{"compound": "SiC", "space_group": "Pbca, no. 61", "observed": "SiC (R3m): volume 10.33 Å³/atom (diffraction)", "method": "r²SCAN", "volume [Å³/atom]": 10.8}
{"compound": "K11Bi5O12", "space_group": "Cm, no. 8", "method": "r2SCAN+rVV10", "volume [Å³/atom]": 21.0}
{"compound": "WMo2Re", "space_group": "Fm-3m, no. 225", "method": "r²SCAN", "volume [Å³/atom]": 15.5}
{"compound": "Rb3Ca2VMo2O12", "space_group": "Cc", "method": "r²SCAN", "volume [Å³/atom]": 17.2}